DFT results

formula; space group; system; theory; compression modulus [GPa]; experiment
cubic perovskite lead metastannate; -; -; DFT (PBEsol); 163; -
TiSiC2; P-4m2; -; DFT (PBEsol); 189; -
Fe7Co3Pd3Ni; P4mm; -; MACE-MPA-0 (machine-learned potential); 171; -
hafnium germanate; Cmmm; -; SevenNet-0 (machine-learned potential); 207; HfGeO4 (I41/a): bulk modulus 242 GPa
TiPtSi2; Pm; -; PET-OMAD-S (machine-learned potential); 153; -
SrPbSn2O6; P4/mmm; -; MACE-MPA-0 (machine-learned potential); 141; -
Ag3Cu3Sn2; Pmm2; -; DFT-LDA; 118; -
Sr2HfTaO6; P4/mmm; -; DFT (PBEsol); 184; -
LiRuZn2; Fm-3m; -; MACE-MPA-0 (machine-learned potential); 91; -
face-centered cubic Pm; -; -; DFT (PBE); 37; Pm (P63/mmc): bulk modulus 38 GPa (298 K)
InBNP; P-6m2; -; rVV10; 64; -
cubic barium titanium oxide; -; -; PW91; 166; bulk modulus 200 GPa (cubic perovskite)
ZnTe; F-43m; -; PET-OMat-S (machine-learned potential); 41; bulk modulus 51 GPa (zincblende)
MnFe4Pt2Co3; Pm; -; PET-OMat-S (machine-learned potential); 186; -
lanthanum hexaboride; Pm-3m; -; DFT (PBEsol); 181; bulk modulus 173 GPa (CaB6 type)
L12 PtFe3; Pm-3m; -; MACE-MPA-0 (machine-learned potential); 168; -
Al3S4; Fd-3m; -; PET-MAD-S 1.6 (machine-learned potential); 83; -
ordered Cd0.75Hg0.25S; P-43m; -; PET-OMAD-S (machine-learned potential); 60; -
ordered PtGe0.25Si0.75; Pm; -; MACE-MPA-0 (machine-learned potential); 182; -
HfAg3; Pm-3m; -; DFT (PBE); 103; -
boron nitride; P-6m2; input structure in space group P-6m2; rev-vdW-DF2; 140; BN (zinc blende, F-43m): bulk modulus 400 GPa (300 K)
rock-salt VC; Fm-3m; -; DFT (PBE); 312; -
ordered TlBr0.5I0.5; P4/mmm; -; PET-OMAD-S (machine-learned potential); 19; -
cubic GeTe; Fm-3m; -; PET-MAD-S 1.6 (machine-learned potential); 50; GeTe (rhombohedral, R3m): bulk modulus 38.7 GPa (ceramic, 300 K, derived from ultrasonic sound velocities)
ordered Zn0.5Hg0.5S0.5Te0.5; R3m; -; Stillinger-Weber (force field); 65; -
cadmium orthostannate; Fd-3m; -; r2SCAN meta-GGA; 147; -
CoCuAl2; P4/mmm; -; DFT (PBEsol); 158; -
beta-mercuric sulfide; F-43m; lattice parameters set to CdS values; DFT (PBE); 60; unstrained HgS (cinnabar, P3121): bulk modulus 19.4 GPa (diamond-anvil powder XRD)
PbNbO3; Pm-3m; -; DFT-LDA; 210; -
rock-salt lead(II) selenide; -; -; DFT-LDA; 58; bulk modulus 47.9 GPa (rock salt, 298 K, high-pressure neutron powder diffraction)
cadmium metaarsenate; P-31m; -; PET-OMat-S (machine-learned potential); 128; -
HfTi2Nb2N5; R3m; -; SevenNet-0 (machine-learned potential); 271; -